Net moment: theory against experiment

EuB6 (Pm-3m)
- calculated, r2SCAN+D4: 0.977 μB/atom
- calculated, LDA: 0.988 μB/atom
- calculated, r2SCAN+rVV10: 0.975 μB/atom
- calculated, PBE: 0 μB/atom
- calculated, BLYP: 0.979 μB/atom
- measured: 1 μB (saturation moment per atom, cubic hexaboride)

orthorhombic MnP
- calculated, r2SCAN+rVV10: 0 μB/atom
- calculated, PBEsol: 0.689 μB/atom
- calculated, r2SCAN: 0 μB/atom
- calculated, LDA: 0.645 μB/atom
- calculated, PBE: 0.696 μB/atom
- measured: 0.65 μB (saturation moment per atom, single crystal, 0 K)
- measured: 0.645 μB (saturation moment per atom, MnP type, in a saturating field, ferromagnetic state; metamagnetic below 50 K)
- measured: 0.6 μB (saturation moment per atom)

pyrochlore Yb2Mn2O7
- calculated, r2SCAN+U: 0.727 μB/atom
- measured: 0.8364 μB (saturation moment per atom, powder, SQUID saturation magnetisation at 5 K)
- measured: 0.7909 μB (saturation moment per atom, powder, 5 K, magnetization versus field)

EuAl4 (I4/mmm)
- calculated, r2SCAN: 1.404 μB/atom
- calculated, LDA: 1.384 μB/atom
- calculated, PBE: 1.39 μB/atom
- calculated, WC: 1.391 μB/atom
- calculated, PBEsol: 1.388 μB/atom
- measured: 1.4 μB (saturation moment per atom, tetragonal BaAl4-type, single crystal, 1.8 K, magnetisation isotherms up to 7 T)
- measured: 1.36 μB (saturation moment per atom, tetragonal BaAl4-type, single crystal, in a saturating field, 2 K, magnetisation versus field)

Heusler Co2MnSi (Fm-3m)
- calculated, PBE: 1.25 μB/atom
- calculated, LDA: 1.249 μB/atom
- calculated, PBEsol: 1.25 μB/atom
- calculated, HSE06: 1.259 μB/atom
- calculated, r2SCAN: 1.25 μB/atom
- measured: 1.27 μB (saturation moment per atom)
- measured: 1.25 μB (saturation moment per atom, Heusler L2_1, low temperature magnetometry)
- measured: 1.275 μB (saturation moment per atom, L2_1 full Heusler)
- measured: 1.225 μB (saturation moment per atom)

antiperovskite Fe3RhN
- calculated, PBE: 1.752 μB/atom
- calculated, r2SCAN: 1.922 μB/atom
- calculated, LDA: 1.609 μB/atom
- calculated, PBEsol: 1.596 μB/atom
- calculated, HSEsol: 2 μB/atom
- measured: 1.66 μB (saturation moment per atom, powder, saturation magnetisation)

EuCuSb (P63/mmc)
- calculated, r2SCAN: 2.337 μB/atom
- calculated, r2SCAN+rVV10: 2.337 μB/atom
- measured: 2.167 μB (saturation moment per atom, hexagonal ABC-type layered, single crystal, 2 K, magnetisation)
- measured: 2.067 μB (saturation moment per atom, hexagonal ABC-type layered, single crystal, 2 K, magnetisation)

Gd5Si4 (Pnma)
- calculated, r2SCAN: 4.222 μB/atom
- measured: 4.02 μB (saturation moment per atom, maximum observed, may be below full saturation)

LaFeO3 (Pnma)
- calculated, MS-B86bl: 0.2 μB/atom
- calculated, PBEsol: 0.578 μB/atom
- calculated, HSE06: 1 μB/atom
- calculated, r2SCAN: 0.834 μB/atom
- measured: 0.0088 μB (saturation moment per atom, orthorhombic perovskite, single crystal, in a saturating field, weak ferromagnetic moment of canted antiferromagnet, bulk)

Y2Fe17 (R-3m)
- calculated, BEEF-vdW: 1.785 μB/atom
- calculated, HSE06: 2.298 μB/atom
- calculated, r2SCAN: 2.166 μB/atom
- calculated, PBEsol: 1.579 μB/atom
- measured: 1.737 μB (saturation moment per atom, 10 K, neutron powder diffraction)

GdCl3 (P63/m)
- calculated, r2SCAN: 1.75 μB/atom
- calculated, PBE: 0 μB/atom
- calculated, HSE06: 1.75 μB/atom
- calculated, LDA: 1.75 μB/atom
- calculated, PBEsol: 1.75 μB/atom
- measured: 1.75 μB (saturation moment per atom)

AgCrSe2 (R3m)
- calculated, PBE0: 0.75 μB/atom
- calculated, r2SCAN: 0 μB/atom
- calculated, PBEsol: 0.75 μB/atom
- calculated, PBE: 0.75 μB/atom
- calculated, LDA: 0.75 μB/atom
- measured: 0.7 μB (saturation moment per atom, hexagonal delafossite-type, polar R3m, single crystal, in a saturating field, pulsed-field magnetization)